First-principles data

10H-ZnS (P63mc) by r2SCAN+D3(BJ)-ATM (remark: without LO-TO splitting) → highest-frequency Γ mode without LO–TO splitting 346 cm-1 [measured: ZnS (F-43m): highest zone-centre phonon 276.9 cm⁻¹ (inelastic neutron scattering at room temperature)]
La3YSc2Se3S3 (Cm) by GGA-PBEsol (remark: without LO-TO splitting) → highest-frequency Γ mode without LO–TO splitting 310 cm-1
SnGe3 (I-42d) by PET-OMAD-S (machine-learned potential) (remark: without LO-TO splitting) → highest-frequency Γ mode without LO–TO splitting 266 cm-1
TiNbMoZn (P4mm) by N12 (remark: without LO-TO splitting) → highest-frequency Γ mode without LO–TO splitting 264 cm-1
CaHgIn2F10 (P-1) by GGA-PBEsol (remark: without LO-TO splitting) → highest-frequency Γ mode without LO–TO splitting 540 cm-1
Ag5Sn (C2) by PET-MAD-S 1.6 (machine-learned potential) (remark: without LO-TO splitting) → highest-frequency Γ mode without LO–TO splitting 156 cm-1
scheelite LaNbO4 by r²SCAN (remark: without LO-TO splitting) → highest-frequency Γ mode without LO–TO splitting 807 cm-1 [measured: LaNbO4 (monoclinic fergusonite, C2/c): highest zone-centre phonon 803.4 cm⁻¹ (powder, 300 K, Raman spectroscopy)]
Ca2PF (Pmmn), +2% biaxial strain in the (001) plane by r²SCAN (remark: without LO-TO splitting) → highest-frequency Γ mode without LO–TO splitting 331 cm-1